Simulation summary

Formula	Space group	experiment	Method	Mean atomic volume [Å3/atom]
Ga<sub>4</sub>S<sub>7</sub>Sn	Pc	volume 22.91 Å³/atom (293 K, diffraction)	rVV10	23.8
Al<sub>5</sub>Co<sub>2</sub>	P6<sub>3</sub>/mmc	volume 13.67 Å³/atom (diffraction)	r2SCAN+D3	13.3
cubic Laves phase Cr<sub>2</sub>Nb	-	volume 14.13 Å³/atom (diffraction)	B3LYP	13.9
B<sub>4</sub>Tb	P4/mbm	volume 10.22 Å³/atom (diffraction)	HSE06	10.1
ilmenite NiO<sub>3</sub>Ti	-	volume 10.08 Å³/atom (diffraction)	PBE	10.2
PtPb	P63/mmc	volume 21.49 Å³/atom (diffraction)	HSE06	22.0
BNi	Cmcm	volume 8.02 Å³/atom (diffraction)	vdW-DF2	8.6
CaV2O6	C2/m	-	r2SCAN+D3	13.6